Ba2AgO2Cl (space group R-3m)
functional: DD-r²SCANH with spin-orbit coupling
calculated band gap: 5.20 eV

Ca2CO4 (space group Pnma)
functional: DD-r²SCANH
calculated band gap: 8.90 eV

Li2MgSi (space group F-43m)
functional: PBE
calculated band gap: 0.09 eV

LiCa2Ir (space group Fm-3m)
functional: HSE06
calculated band gap: 0.00 eV

BPH2F6 (space group P21/m)
functional: r²SCAN+D4
calculated band gap: 6.98 eV

lead(II) bromide (space group P-3m1)
functional: HSEsol
calculated band gap: 3.17 eV
lab value: PbBr2 (Pnma): band gap 4.1 eV (8 K, two-photon excitation spectroscopy)

K2AgBi (space group Cmcm)
functional: HSE06
calculated band gap: 1.27 eV

ordered Ga0.25Al0.75As (space group P-4m2)
functional: HSE06
calculated band gap: 2.06 eV
lab value: Ga0.25Al0.75As (alloy, F-43m): band gap 2.0 eV (300 K, indirect, Schottky barrier photoresponse)

ZnIn4P4S (space group R3m)
functional: HSE06
calculated band gap: 1.37 eV

potassium hexafluorophosphate (space group R-3)
functional: r²SCAN0
calculated band gap: 11.67 eV

ThMn2Ge2 (space group I4/mmm)
functional: r²SCAN
calculated band gap: 0.00 eV

monoclinic lanthanum disulfide
functional: HSE06
calculated band gap: 1.14 eV